First-principles data

Calculations on TiSe (P-6m2) with TM yield a mean density of states in a window of roughly ±0.4 eV centred on EF of 0.333 states/eV per atom.
With DFT (r2SCAN), we obtain for orthorhombic Gd₄BiSbO₄ (Pmmn, orthorhombic) (superlattice with 2/2 periodicity) a vL (polycrystal) of 3.825 km s⁻¹, a transverse sound velocity vt of the polycrystalline aggregate of 2.057 km s⁻¹ and a Debye temperature ΘD from the average sound velocity of 249.6 K.
Calculations on Ti2Zn3Rh3 (R-3m) (1 + 1 superlattice) with PET-OMat-S (machine-learned potential) yield a K0 of 166 GPa.
Calculations on tetragonal LaCoGa₂Bi (P4/mmm, tetragonal) with hybrid DFT (HSE06) yield a C33 of 125.3 GPa, a C44 of 22.62 GPa, a ν_VRH of 0.328, a vL (polycrystal) of 3.711 km s⁻¹, a transverse sound velocity vt of the polycrystalline aggregate of 1.877 km s⁻¹ and a Debye temperature ΘD from the average sound velocity of 221.7 K.
Calculations on tetragonal Fe₂RuRhPt₂ (P4mm, tetragonal) (superlattice with 2/2 periodicity) with PBEsol+DMFT yield a largest paramagnetic-state d-shell local moment at long times of 2.271 μB and a largest instantaneous d-shell magnetic moment of 2.660 μB.
With MACE-MPA-0 (machine-learned potential), we obtain for orthorhombic CuNiO₂ (Pmmm, orthorhombic) (superlattice with 3/3 periodicity) a K0 of 109 GPa.
With hybrid DFT (HSE06), we obtain for BaSrCd2Bi2H2 (P4mm) (1 + 1 superlattice) a strong-absorption edge at α = 10 × 10⁴ cm⁻¹ of 2.005 eV, a reflectance at 589 nm of 41.87 %, a 589 nm refractive index of 4.578, a 193 nm refractive index of 0.927 and an optical extinction coefficient at a wavelength of 193 nm of 1.798.
Calculations on tetragonal MoCoRhAl₃ (P4/mmm, tetragonal) (superlattice with 1/1 periodicity) with DFT (r2SCAN) yield an average volume per atom of 13.2 Å3/atom.
With DFT (r2SCAN), we obtain for orthorhombic ScAu (Pmma, orthorhombic) an average volume per atom of 19.4 Å3/atom. In the lab, ScAu (Pm-3m) shows a volume of 19.14 Å³/atom (diffraction).
With DFT (PBEsol), we obtain for alpha-MnSe (Fm3̄m, cubic) (remark: not the ground state) a mean density of states in a window of roughly ±0.4 eV centred on EF of 0.642 states/eV per atom, a spin polarization P close to the Fermi level of -28.54 % and a largest local spin magnetic moment μ_spin of 4.041 μB.
With MACE-MPA-0 (machine-learned potential), we obtain for MoCr5AlGa (Pmm2) (1 + 1 superlattice) a Debye temperature ΘD from the average sound velocity of 533.2 K.
With DFT (r2SCAN), we obtain for Cs2PdBi2 (Cmcm) a calculated energy gap of 0.81 eV.
Calculations on tetragonal WFePt₂ (P4/mmm, tetragonal) with PET-OMat-S (machine-learned potential) yield a K0 of 224 GPa.
With DFT (PBEsol), we obtain for cubic SrGeO₃ (Pm3̄m, cubic) an enthalpy of formation of -2.35 eV/atom.
Calculations on cubic TiIrRhZn (F4̄3m, cubic) with PET-OMat-S (machine-learned potential) yield a Debye temperature ΘD from the average sound velocity of 388.6 K.
With hybrid DFT (HSE06), we obtain for delafossite CuInO₂ a conduction-band effective mass of 0.46 m_e.